Within mBJ, Cd4Se2STe (Amm2) is found to have a reciprocal of the direction-averaged inverse hole effective mass of 0.396 m_0.
The (110) surface of CsCl-type LaZn (Pm-3m) (5.3 Å film) was studied in GGA-PBE, where its WF equals 2.9 eV.
Within HSE06 hybrid DFT, a (1 0 0) slab of zirconium titanate (#31) (5.8-Å-thick slab) is found to have a calculated VBM–CBM gap of 5.7 eV. When bulk ZrTiO4 (alloy, Pbcn) is measured, the band gap is 3.65 eV (diffuse reflectance at room temperature).
A Li(i) (q = 0) center in Ge3Si3N8 (#174) (supercell size: 28 atoms, reference: pure elements) was studied in GGA-PBE (remark: doubtful: it includes the strain energy of another functional's geometry), where its formation energy equals 1.3 eV.
A neutral Nb vacancy in TaNbAsP (Imm2) (36-atom cell) was studied in GGA-PBEsol, where its average displacement of first-nearest-neighbor atoms away from the defect site equals -0.035 Å and its largest displacement of a host atom equals 0.121 Å.
Within r2SCAN meta-GGA, a neutral Cr vacancy in Cr2O3 (R-3c) (40-atom cell, O-rich) (remark: doubtful: it includes the strain energy of another functional's geometry) is found to have a formation energy of -0.1 eV.
The (110) surface of WGeSi (I4mm) (13.8 Å film) was studied in GGA-PBEsol, where its ⟨dNN⟩ equals 2.566 Å, its distance between the top and bottom atomic planes of the slab equals 11.87 Å and its minimum interatomic distance equals 2.485 Å.
Within GGA-PBEsol, CdMg3S3Se (#160) is found to have an enthalpy of formation of -1.2 eV atom⁻¹.
CuScW2O8 (copper scandium tungsten oxide) (#15) was studied in GGA-PBEsol, where its enthalpy of formation equals -2.3 eV atom⁻¹.
SnZnSe2 (R3m) was studied in revPBE+D3(BJ), where its calculated VBM–CBM gap equals 0.5 eV.
A V(Cd) (q = 0) center (next to 4 Cd and 8 Os) in Os4Cd3Si3 (osmium cadmium silicide) (#12) (supercell size: 30 atoms, reference: pure elements) was studied in r2SCAN meta-GGA, where its formation energy equals 0.1 eV.
ZrTiSi2 (zirconium titanium silicide) (#26) was studied in SevenNet-0 (machine-learned potential), where its bulk elastic modulus equals 144 GPa.